Task: estimate the MACE-MPA-0 (machine-learned potential) result for Ga<sub>3</sub>PAsSb (space group #156).
Answer: elastic modulus C<sub>44</sub> 27.96 GPa

Q: What does WC give for a neutral interstitial H atom (H<sub>i</sub>) in NiAg<sub>2</sub>Al<sub>3</sub> (space group #123) (24-atom supercell)?
A: The N(E) within ~0.4 eV of E<sub>F</sub> is 0.296 states/eV per atom.

Task: estimate the r2SCAN result for a neutral Hf-on-Ti antisite in HfTi2Si3C6 (space group P31m) (36-atom cell, from the pure elements).
Answer: ΔE<sub>f</sub> 0.36 eV

Q: What does PET-OMat-S (machine-learned potential) give for a neutral Te-on-S antisite defect (Te<sub>S</sub>) (site 3 of 3) in ordered NbS<sub>1.5</sub>Te<sub>0.5</sub> (space group #156) (24-atom supercell, referenced to the pure elements) (remark: doubtful: it includes the strain energy of another functional's geometry)?
A: The ΔE<sub>f</sub> is 1.35 eV.

Q: What does PBEsol give for a neutral Sb-on-Se antisite in a sheet of Sb2SeTe2 (35-atom cell)?
A: The height difference Δz between the highest and lowest atoms is 7.615 Å, the mean outward displacement of first-shell atoms from the defect site is -0.076 Å and the max. displacement of host atoms is 0.094 Å.

Task: estimate the PBEsol result for Ge<sub>2</sub>SiC (11-20) (space group #156) (8.8 Å thick).
Answer: N(E) within ~0.2 eV of E<sub>F</sub> 0.106 states/eV per atom

Q: What does PBEsol give for ZrB<sub>12</sub> (space group #225)?
A: The N(E) within ~0.4 eV of E<sub>F</sub> is 0.100 states/eV per atom.

Task: estimate the HSE06@PBE result for β-AlH<sub>3</sub>.
Answer: calculated E<sub>g</sub> 4.19 eV
When AlH3 (R-3c) is measured, the optical gap is 3.72 eV (powder, UV-vis diffuse reflectance absorption edge).

Task: estimate the EAM (force field) result for CoAl<sub>2</sub> (space group #139) (remark: doubtful: it relaxed to a cell whose proportions differ from the given one's by over 8%).
Answer: lowest optical phonon frequency at Γ (imaginary shown as negative) 192.3 1/cm

Task: estimate the LDA result for SnGeBi<sub>2</sub>Sb<sub>2</sub>Te<sub>8</sub> (space group #12).
Answer: N(E) within ~0.4 eV of E<sub>F</sub> 0.442 states/eV per atom

Task: estimate the PET-OMAD-S+D3(BJ) (machine-learned potential) result for Bi<sub>2</sub>Sb<sub>2</sub>STe<sub>2</sub>Se<sub>3</sub> (space group #6).
Answer: average volume per atom 27.0 Å³/atom

Q: What does r2SCAN give for TiTa<sub>2</sub>NbAl<sub>12</sub> (space group #47)?
A: The N(E) within ~0.4 eV of E<sub>F</sub> is 0.235 states/eV per atom.

Task: estimate the PBEsol result for Sn replacing Cr (Sn<sub>Cr</sub>) in calcite-type CrBO<sub>3</sub> (on 1 of 8 sublattice sites).
Answer: lattice parameter along the a axis 4.612 Å, unit cell dimension c 14.40 Å, mean distance between the dopant and its 6 nearest neighbours 2.067 Å and ΔV/V (per-atom volumes) 3.632 %

Task: estimate the PBEsol+D3(BJ)-ATM result for ordered Al<sub>0.75</sub>Ga<sub>0.25</sub>N (space group #215).
Answer: maximum phonon frequency at Γ (simulation cell) 712.6 1/cm and mixing enthalpy with respect to F-43m AlN and F-43m GaN 0.510 meV per atom

Task: estimate the PBE+rVV10L result for reidite (ZrSiO<sub>4</sub>) (space group #88).
Answer: calculated E<sub>g</sub> 4.16 eV
Experiment gives ZrSiO4 (body-centred tetragonal, I41/amd) a band gap of 6.5 eV (approximate experimental value).

Q: What does r2SCAN+rVV10 give for a neutral C vacancy (site 3 of 6) in ZrSiC2 (space group P3m1) (36-atom cell, from the pure elements) (remark: doubtful: it includes the strain energy of another functional's geometry)?
A: The ΔE<sub>f</sub> is 2.00 eV.